{"formula": "MgCd₄Zn₃O₈", "sg": "Pm, monoclinic", "case": "+2.4% axial strain in the [001] direction", "xc": "HSE06@PBE", "calculated E_gap [eV]": 1.76}
{"formula": "ReSSe", "sg": "P3m1, trigonal", "case": "in the WSSe lattice", "xc": "r2SCAN+rVV10", "calculated E_gap [eV]": 0.00, "expt.": "unstrained ReSSe (alloy, P-1): optical gap 1.39 eV (exciton peak in optical absorption)"}